Computed values

- TaNb$_{3}$Se$_{8}$ [Cmmm]: DFT (PBEsol) (remark: without LO-TO splitting) top zone-centre optical mode 282 1/cm
- Li$_{2}$TaAsO$_{6}$ [R-3]: DFT (PBE) (remark: without LO-TO splitting) top zone-centre optical mode 834 1/cm
- Hg$_{2}$PBr, atomically thin sheet: DFT (PBEsol) (remark: without LO-TO splitting) top zone-centre optical mode 290 1/cm
- Zn6MnO8 [Fm-3m]: SevenNet-l3i5 (machine-learned potential) (remark: without LO-TO splitting) top zone-centre optical mode 538 1/cm
- γ-VH2 [Fm-3m]: DFT (PBEsol) (remark: without LO-TO splitting) top zone-centre optical mode 1387 1/cm
- indium orthovanadate-III: DFT (PBEsol) (remark: without LO-TO splitting) top zone-centre optical mode 933 1/cm; vs measured: highest zone-centre phonon 918 cm⁻¹ (Raman)
- pyrochlore Lu2Zr2O7 [Fd-3m]: SevenNet-0 (machine-learned potential) (remark: without LO-TO splitting) top zone-centre optical mode 768 1/cm
- beta-H$_{2}$NiO$_{2}$, +1.5% equibiaxial strain in (0001), other strain components zero: r2SCAN+rVV10 (remark: without LO-TO splitting) top zone-centre optical mode 3747 1/cm; vs measured: unstrained H2NiO2 (P-3m1): highest zone-centre phonon 3634 cm⁻¹ (powder, FTIR spectroscopy)
- Sr$_{3}$Al$_{3}$Si$_{2}$TaO$_{14}$ [P321]: SevenNet-l3i5+D3(BJ) (machine-learned potential) (remark: without LO-TO splitting) top zone-centre optical mode 968 1/cm
- Si2GeSn [P3m1]: GFN1-xTB (tight binding) (remark: without LO-TO splitting) top zone-centre optical mode 375 1/cm
- BaSrGe$_{2}$O$_{6}$ [P4/mmm]: rigid-ion Morse (force field) (remark: without LO-TO splitting) top zone-centre optical mode 724 1/cm
- Ga$_{3}$AlN$_{3}$P [Cm]: PET-MAD-S 1.6 (machine-learned potential) (remark: without LO-TO splitting) top zone-centre optical mode 622 1/cm